Ruddlesden-Popper SrSm2Al2O7: theory against experiment

Lattice constant a. Measurements give 3.72 Å (X-ray diffraction) and 3.716 Å (Ruddlesden-Popper n=2). Calculations give 3.707 Å with GGA-PBEsol.

Poisson's ratio. Experiment gives 0.223 (polycrystal, sound velocity). Calculations give 0.251 with MACE-MPA-0 (machine-learned potential), 0.25 with r²SCAN and 0.261 with GGA-PBEsol.

Young's modulus. In the lab it is 252.3 GPa (polycrystal, 94.8% dense, sound velocity). Calculations give 252.7 GPa with GGA-PBEsol, 285 GPa with r²SCAN and 259.6 GPa with MACE-MPA-0 (machine-learned potential).

Lattice constant c. Experiment gives 19.876 Å (Ruddlesden-Popper n=2) and 19.88 Å (X-ray diffraction). Calculations give 19.72 Å with GGA-PBEsol.

Shear modulus. Measurements give 109.1 GPa (polycrystal, sound velocity). Calculations give 103.8 GPa with MACE-MPA-0 (machine-learned potential), 114 GPa with r²SCAN and 100.2 GPa with GGA-PBEsol.

Bulk modulus. Experiment gives 159.8 GPa (polycrystal, sound velocity). Calculations give 189 GPa with r²SCAN, 173.7 GPa with MACE-MPA-0 (machine-learned potential) and 176 GPa with GGA-PBEsol.